First-principles data

DFT (PBE) gives the (100) surface of matlockite-type BaFCl (space group P4/nmm) (6.6 Å film) an ionization potential of 5.98 eV.

PBE+D3(BJ) predicts that a sheet of SiS2 (space group No. 14) (1-layer) has an ionization potential of 6.47 eV.

DFT (PBEsol) gives ordered K0.5Na0.5LiTe (space group No. 51) a cell volume per atom of 27.0 Å³ per atom.

DFT (PBEsol) gives K2Na2H4SeS3 (space group Cm) (remark: doubtful: it includes the strain energy of another functional's geometry) a ΔH_f of -0.70 eV per atom.

r²SCAN+D3(BJ)-ATM predicts that O substituting for N in wurtzite AlN (space group P63mc) (under +2.4% of biaxial strain in the (0001) plane, 1 in 24) has a ΔE_sub of 0.55 eV.

PBE+D3 gives the (11-20) surface of Ga2CO (space group P3m1) (6.6 Å film) (remark: doubtful: it includes the strain energy of another functional's geometry) a surface energy of 1.52 J/m².

DFT-LDA gives the (11-20) surface of ZnSiN2 (space group R-3m) (5.6 Å film) an electron affinity χ of 4.22 eV.

Measurements on Ta3Sb (Pm-3n) find a = 5.259 Å (A15). DFT (PBE) predicts that Ta3Sb (space group No. 223) has a lattice parameter along the a axis of 5.299 angstrom.

PBE0@PBE predicts that a BiTlS2(11-20) slab (space group No. 166) (film thickness 8.2 Å) has an ionization potential of 5.48 eV.

HSE06@PBE gives the (11-20) surface plane of akimotoite (MgSiO3) (space group No. 148) (film thickness 9.4 Å) an electron affinity χ of 2.46 eV.

vdW-DF-cx predicts that Zr3S2Se2Te2 (space group No. 5) (remark: doubtful: it includes the strain energy of another functional's geometry) has a ΔH_f of -1.29 eV per atom.

In the lab, CuInS2 (I-42d) shows a formation enthalpy of -221.7 kJ/mol. MACE-MPA-0+D3(BJ) (machine-learned potential) predicts that chalcopyrite CuInS2 (space group I-42d) has a ΔH_f of -0.54 eV per atom.

DFT (PBEsol) gives the (0001) surface of CoNi2 (space group P-3m1) (12.0 Å film) a DOS within ~0.2 eV of E_F of 1.288 states/eV per atom, an electron spin polarization in an energy window around E_F of -74.97 % and a largest local magnetic moment (spin contribution) of 1.705 μ_B.

rev-vdW-DF2 predicts that CoO8I2 (space group No. 148) has a ΔH_f of -0.35 eV per atom.

DFT (PBE) predicts that a K2Ge2CS(11-20) slab (space group No. 156) (film thickness 3.5 Å) has a surface energy of 0.03 J/m².

DFT (r2SCAN) gives an IrWO4(100) slab (space group No. 65) (film thickness 9.9 Å) (remark: doubtful: it includes the strain energy of another functional's geometry) a surface energy of 2.05 J/m².